DFT results

DFT (PBEsol) gives a Se-for-Bi substitution in Bi2Au3KRb2 (R-3m, no. 166) (substitution level 1/8) a calculated largest energy gap near the Fermi level of 0.635 eV and a calculated ε(lowest unoccupied) − ε(highest occupied) of 0.000 eV.

SCAN+rVV10 gives the neutral Mg vacancy (site 2 of 2) in Zn2MgO3 (Pm, no. 6) (24-site supercell) a calculated largest energy gap near the Fermi level of 1.535 eV and a calculated ε(lowest unoccupied) − ε(highest occupied) of 0.000 eV. Measurements on Zn2MgO3 (alloy, P63mc) find a band gap of 3.99 eV (film, optical transmission).

DFT (PBEsol) gives the (11-20) NbZr2HfN4 surface (R-3m, no. 166) (4.8 Å thick film) a work function Φ of 3.46 eV.

HSE06 hybrid DFT predicts that a neutral Ge vacancy (site 1 of 3) in SnGe3Si10 (R3m) (42-atom cell, from the pure elements) (remark: doubtful: it includes the strain energy of another functional's geometry) has an E_form of 3.98 eV.

DFT-LDA gives a (110) film of Sr2AuBi (about 8 Å thick, with Sb for the outermost Bi) a work function Φ of 3.34 eV.

PET-OMat-S (machine-learned potential) predicts that Mg4Au5Cu (P4/mmm) has an elastic modulus C44 of 49.03 GPa and a VRH Poisson's ratio of 0.345.

r2SCAN meta-GGA predicts that the neutral Ta vacancy (next to 4 Ir, 4 Rh and 4 Ta) in Rh2IrTa3 (P4/mmm, no. 123) (24-site supercell) has an average outward breathing displacement of the defect's nearest neighbours of -0.069 Å and a largest displacement magnitude among host-lattice atoms of 0.156 Å.

r2SCAN meta-GGA predicts that the (100) Ru2LaGeP surface (I4mm, no. 107) (8.3 Å thick film) has a mean nearest-neighbour (NN) spacing of 2.464 Å, a film thickness measured between the outermost atomic centers of 6.689 Å and a minimum atomic pair distance r_min of 2.254 Å.

GAM gives Ti5HfN4 (P-1, no. 2) a density of states within about 0.4 eV of the Fermi energy of 0.546 states/eV per atom.

HSE06 hybrid DFT predicts that the (101) W5Ta4Ti surface (P4/mmm, no. 123) (9.4 Å thick film) has a density of states within about 0.2 eV of the Fermi energy of 0.609 states/eV per atom.

DFT (PBEsol) predicts that a La-for-vanadium substitution in AlB2-type vanadium diboride (P6/mmm, no. 191) (substitution level 1/8) has an energy of substitution of 6.25 eV.

DFT (PBEsol) predicts that a Rh-for-Ta substitution in tantalum tetratelluride (C2/c, no. 15) (substitution level 1/6) (remark: doubtful) has an energy of substitution of 1.90 eV.